DFT results

PBEsol run on RbTaO₃ (rubidium tantalate) [Pm-3m, No. 221] finished: me* = 0.38 m0
r²SCAN+D3(BJ) run on Sn₂TiHfSe₈ [P-1, No. 2] (remark: doubtful: the average over energy may be far from the value at the Fermi level itself, and can even change the other way) finished: electronic density of states near the Fermi level (within about 0.4 eV) = 0.264 states/eV per atom
SevenNet-0 (machine-learned potential) run on CdNi5 [Cmmm] finished: min. optical phonon freq. at Γ (imag. as negative) = 88.24 cm-1
HSE06 run on ScBiO4 [Cmmm], at 6 GPa finished: distance from O to its farthest first-shell neighbor = 2.102 Å, relative volume variation = -3.250 %
r2SCAN run on LiSeO₂F [P2₁/m, No. 11] finished: V/N = 13.6 Å3/atom
MACE-MPA-0 (machine-learned potential) run on TaVCo [P4/nbm] finished: V/N = 14.1 Å3/atom
optB88-vdW run on FeZnRbCsH₆ [P3m1, No. 156] finished: theoretical smallest valence-to-conduction band gap at the same k-point = 1.598 eV
LAK run on PbSO₃ (lead sulfite) [P2₁/m, No. 11] finished: me* = 0.69 m0
DD-r²SCANH run on C₁₀H₁₆N₂O₃Se₄ [C2/c, No. 15] finished: theoretical smallest valence-to-conduction band gap at the same k-point = 4.657 eV
BEEF-vdW run on Ni₃CoSi₄ [R3, No. 146], +2% (11-20) biaxial strain finished: electronic density of states near the Fermi level (within about 0.2 eV) = 0.307 states/eV per atom
SevenNet-l3i5 (machine-learned potential) run on Ba2SrSn2O7 [I4/mmm] finished: bulk modulus B0 = 111 GPa
PBEsol run on Fe₅CrSi₂ [I4/mmm, No. 139] (remark: doubtful) finished: E_f = -0.30 eV per atom
PET-OMat-S (machine-learned potential) run on PbSi₈C [R3m, No. 160] finished: V/N = 20.0 Å3/atom
r2SCAN run on Cs₂SnCl₆ (cesium hexachlorostannate) [I4/mmm, No. 139], initial structure: P21/c finished: energy per atom referenced to the Fm-3m structure = 0.01 meV per atom
HSE06 run on magnesium metasilicate post-perovskite, pressure: 4.5 GPa finished: V/N = 7.9 Å3/atom [experiment: MgSiO3 (Pbca) at ambient pressure: volume 10.42 Å³/atom (diffraction)]
Stillinger-Weber (force field) run on Cd₆S₂SeTe₃ [Cm, No. 8] (remark: without LO-TO splitting) finished: top zone-centre optical mode = 350 cm-1
WC run on Ba2PbS3 [P-3m1] finished: E_f = -1.75 eV per atom
r²SCANh run on TiSn₂HfS₈ [C2/m, No. 12], +1.2% (001) biaxial strain finished: theoretical band-gap energy = 0.95 eV
PBEsol run on Cd₄KRbCs₂P₄ [C2/m, No. 12], -2% (010) biaxial strain finished: me* = 0.05 m0
AM05 run on LaLi₂SbTe₃S [Pm, No. 6] finished: reciprocal of the direction-averaged inverse hole effective mass = 0.325 m0
SOGGA run on Cr₂ScGe₂ [I4/mmm, No. 139], -1% (001) biaxial strain finished: electronic density of states near the Fermi level (within about 0.2 eV) = 0.525 states/eV per atom, maximum local spin moment = 1.858 Bohr magnetons, energy difference ΔE with respect to the unstrained lattice = 2.120 meV per atom, half-trace of the in-plane stress tensor (compression negative) = -1.865 GPa
SevenNet-l3i5 (machine-learned potential) run on RuHfGe [Pnma, No. 62], +1% (100) biaxial strain, out-of-plane dimension fixed finished: energy difference ΔE with respect to the unstrained lattice = 4.036 meV per atom, half-trace of the in-plane stress tensor (compression negative) = 3.787 GPa
HSE06 run on Al₃Y₂Si₂ [C2/m, No. 12] finished: E_f = -0.61 eV per atom
vdW-DF-C09 run on Lu₄GeAsSe₂ [P2/m, No. 10] finished: theoretical band-gap energy = 0.00 eV
SevenNet-0 (machine-learned potential) run on Ga₃InPSb₃ [P3m1, No. 156] finished: E_f = -0.14 eV per atom
SCAN+rVV10 run on Pb2MgSe3 [Immm] finished: E_f = -0.81 eV per atom
PBEsol run on ordered Sn₀.₂Ge₀.₈Se [Immm, No. 71], -2% uniaxial strain parallel to [001] finished: V/N = 22.3 Å3/atom
PBEsol run on fluorite-type purple plague, +1.5% [001]/[110] shear strain finished: R(589 nm) = 23.45 %, n(589 nm) = 1.915, extinction coefficient k at 589 nm = 1.228, n(193 nm) = 0.724, extinction coefficient k at 193 nm = 1.998
LDA run on Al₅Ir₃Co₃Ge [Cmm2, No. 35] finished: electronic density of states near the Fermi level (within about 0.4 eV) = 0.455 states/eV per atom, spin polarisation near the Fermi level = 3.58 %, maximum local spin moment = 0.368 Bohr magnetons
PBEsol run on GaNaGeO₄ [I-4, No. 82] finished: Debye temperature derived from elastic moduli = 332.4 K
r2SCAN run on Sn₂CuAg₂ [I4/mmm, No. 139] finished: E_f = 0.16 eV per atom
r2SCAN run on ordered Ta₀.₄Nb₀.₆ [I4/mmm, No. 139], at the lattice parameters of Ta₂Mo₃ finished: bulk modulus B0 = 256 GPa